With GGA-PBE, we obtain for TeSe5 in C2 (at 3 GPa) an a of 7.058 Å, a length of lattice vector b of 4.046 Å, a c lattice constant of 10.57 Å, a ρ of 5.750 g/cm3, a ⟨dNN⟩ of 2.489 Å and a d_min(Se–first shell) of 2.437 Å.

With GGA-PBEsol, we obtain for tantalum nitride in P-62m (+1.6% axial strain along [0001] at fixed cross-section) a N(E) within ~0.2 eV of EF of 0.100 states/eV per atom, a ΔE vs. the undeformed cell of 5.784 meV atom⁻¹ and a uniaxial stress (tension positive) of 10.65 GPa.

With GGA-PBE, we obtain for the manganese cobalt oxide Mn3CoO4 in R-3m a N(E) within ~0.2 eV of EF of 0.697 states/eV per atom, a near-EF spin polarization of -5.06 % and a largest local magnetic moment (spin contribution) of 4.186 μ_B.

Calculations on HfSi4C3Ge2 in I-4m2 with TPSS yield a N(E) within ~0.2 eV of EF of 0.272 states/eV per atom.

Calculations on Ca2Si3C in R32 with rSCAN (remark: doubtful: it includes the strain energy of another functional's geometry) yield a formation energy per atom of -0.13 eV/atom.

With GGA-PBEsol, we obtain for AlInPSb in Pmm2 a lowest Γ-point phonon frequency excluding acoustic modes (imaginary reported as negative) of 62.66 1/cm.

With LDA, we obtain for 1T-platinum diselenide (pressurized to 0.5 GPa) a N(E) within ~0.2 eV of EF of 0.256 states/eV per atom and a mean magnitude of the group velocity on the Fermi surface of 4.806 10⁵ m/s.

With SevenNet-l3i5+D3(BJ) (machine-learned potential), we obtain for Li2YBiS4 in C2/m a lowest Γ-point phonon frequency excluding acoustic modes (imaginary reported as negative) of 65.53 1/cm.

Calculations on the zirconium titanium indium carbide Zr3Ti3In2C2 in P4mm with SevenNet-l3i5 (machine-learned potential) yield a Hill shear modulus of 55.77 GPa, a Young's modulus E in the Hill approximation of 147.5 GPa and a total-energy difference E − E(ordered P-4m2) of 10.50 meV atom⁻¹.

Calculations on cadmium telluride with GGA-PBE yield a formation energy per atom of -0.46 eV/atom. Measurements on it find a formation enthalpy of -100 kJ/mol (metal solution calorimetry).

With non-SCC DFTB (tight binding), we obtain for alpha-quartz SiO2 in P3221 (+1.6% biaxial strain in the (0001) plane, other dimensions held) a ΔE vs. the undeformed cell of 1.399 meV atom⁻¹ and an average in-plane stress (tensile positive) of 1.133 GPa.

Calculations on K3SbAs2Cl2 in Fmm2 (at 3 GPa) with GGA-PBEsol (remark: doubtful) yield a N(E) within ~0.2 eV of EF of 0.175 states/eV per atom.

With LDA, we obtain for the titanium molybdenum nitride TiMoN2 in P-3m1 a formation energy per atom of -1.65 eV/atom.

Calculations on Heusler LiAg2Sn in Fm-3m with r2SCAN+rVV10 yield a cell volume per atom of 17.8 Å3/atom. Experiment gives it a volume of 17.90 Å³/atom (293 K, diffraction).

With GGA-PBEsol, we obtain for the Mn-Fe-Pd-Ni compound MnFePdNi9 in P4mm a magnetic moment per atom of 1.00 Bohr magnetons per atom.

With MACE-MPA-0 (machine-learned potential), we obtain for the hafnium tungsten vanadium oxide HfW2VO8 in P2/m a bulk modulus B of 172 GPa.

With PET-OMat-S (machine-learned potential), we obtain for the lithium silver tin antimonide LiAgSnSb2 in P-4m2 a lowest Γ-point phonon frequency excluding acoustic modes (imaginary reported as negative) of 31.12 1/cm.

With PW91, we obtain for the titanium gallium aluminum carbide Ti6GaAlC2 in P4/mmm (remark: doubtful: it includes the strain energy of another functional's geometry) a formation energy per atom of -0.64 eV/atom.

With GGA-PBEsol, we obtain for the lutetium ruthenium boride LuRu3B2 in P6/mmm (+1.5% (0001) biaxial strain) a N(E) within ~0.2 eV of EF of 0.624 states/eV per atom, a ΔE vs. the undeformed cell of 7.518 meV atom⁻¹ and an average in-plane stress (tensile positive) of 6.682 GPa.

With AM05, we obtain for BaPbTi2O6 in P4/mmm a calculated min. direct gap of 1.939 eV.

Calculations on hcp Au in P63/mmc (+1% biaxial strain in the (11-20) plane) with EAM (force field) yield a lowest Γ-point phonon frequency excluding acoustic modes (imaginary reported as negative) of 43.09 1/cm.

With GGA-PBEsol, we obtain for the platinum palladium silicide PtPdSi in P63/mmc (lattice fixed to that of PtNiSi) a N(E) within ~0.2 eV of EF of 0.432 states/eV per atom.

Calculations on GeSi5 in Imm2 (at 6 GPa) with Tersoff (force field) yield a lowest Γ-point phonon frequency excluding acoustic modes (imaginary reported as negative) of 167.6 1/cm.

Calculations on the Zr-Ag compound Zr3Ag in Pm-3m (-0.5% (001) biaxial strain) with revPBE yield a N(E) within ~0.2 eV of EF of 1.400 states/eV per atom, a mean magnitude of the group velocity on the Fermi surface of 2.622 10⁵ m/s, a ΔE vs. the undeformed cell of 0.474 meV atom⁻¹ and an average in-plane stress (tensile positive) of -0.522 GPa.